DFT results

| compound | space group | system | method | result | expt. |
|---|---|---|---|---|---|
| Ni2ScGe2 | I4/mmm | - | HSE | lowest zone-center optical phonon frequency (negative if imaginary) 89.08 cm-1 | - |
| rhombohedral TiMo₂Si₂C₅ | R3m, #160 | +1% biaxial strain in the (0001) plane | PET-OMAD-S (machine-learned potential) | lowest zone-center optical phonon frequency (negative if imaginary) 39.24 cm-1 | - |
| tetragonal MoIr | P4/mmm, #123 | - | optB88-vdW | lowest zone-center optical phonon frequency (negative if imaginary) 130.6 cm-1 | - |
| InGa5N5As | P3m1 | - | r²SCAN | lowest zone-center optical phonon frequency (negative if imaginary) 46.67 cm-1 | - |
| rhombohedral lithium niobate | R3c, #161 | +2.4% shear strain between [0001] and [1-100] | GGA-PBEsol | lowest zone-center optical phonon frequency (negative if imaginary) 146.9 cm-1; one-third of the trace of the high-frequency dielectric tensor 5.432; mean long-wavelength refractive index 2.331 | unstrained LiNbO3 (R3c): electronic permittivity = 4.5 (single crystal, at 1060 nm, square of refractive index at 1.06 um), refractive index = 2.214 (single crystal, at 633 nm) |
| monoclinic Pb₄Cd₂S₃Se₃ | C2/m, #12 | +0.75% uniaxial strain along [010] | PET-OMat-S (machine-learned potential) | lowest zone-center optical phonon frequency (negative if imaginary) -46.37 cm-1 | - |
| orthorhombic Ga₂Al₂N₃P | Cmm2, #35 | - | GGA-PBEsol | lowest zone-center optical phonon frequency (negative if imaginary) 147.3 cm-1 | - |
| orthorhombic Ir₂RhAl₃ | Cmmm, #65 | - | GGA-PBEsol | lowest zone-center optical phonon frequency (negative if imaginary) 109.6 cm-1 | - |
| ZnGa2SeSTe2 | P1 | -1% biaxial strain in the (100) plane | GGA-PBEsol | lowest zone-center optical phonon frequency (negative if imaginary) 66.60 cm-1 | - |
| CdZn2SSe2 | Cm | - | GGA-PBEsol | lowest zone-center optical phonon frequency (negative if imaginary) 51.12 cm-1 | - |
| Pb2ZnO2I2 | C2/m | - | r²SCAN+rVV10 | lowest zone-center optical phonon frequency (negative if imaginary) 52.16 cm-1 | - |
| tetragonal Al₄NAs₂Sb | I4̄2m, #121 | at 0.5 GPa | r²SCAN | lowest zone-center optical phonon frequency (negative if imaginary) 108.5 cm-1; one-third of the trace of the high-frequency dielectric tensor 9.490; mean long-wavelength refractive index 3.081 | - |
| orthorhombic yttrium orthoaluminate | Pnma, #62 | +2.4% uniaxial strain along [100], other dimensions held | GGA-PBEsol | lowest zone-center optical phonon frequency (negative if imaginary) 125.2 cm-1; one-third of the trace of the high-frequency dielectric tensor 4.149; mean long-wavelength refractive index 2.037 | unstrained YAlO3 (Pnma): refractive index = 1.95; unstrained YAlO3 (orthorhombic distorted perovskite (Pbnm), Pnma): electronic permittivity = 3.625 (single crystal, along b, 300 K, spectroscopic ellipsometry) |
| trigonal CoNiCuAl₂ | P3m1, #156 | +4.5% shear strain between [0001] and [1-100] | PET-OMat-S (machine-learned potential) | lowest zone-center optical phonon frequency (negative if imaginary) 129.3 cm-1 | - |
| BiFeB2O6 | R-3 | on the lattice of YFeB2O6 | PET-OMat-S (machine-learned potential) | lowest zone-center optical phonon frequency (negative if imaginary) 115.5 cm-1 | - |
| orthorhombic BaAg₂SnS₄ | I222, #23 | - | r²SCAN | lowest zone-center optical phonon frequency (negative if imaginary) 46.35 cm-1 | - |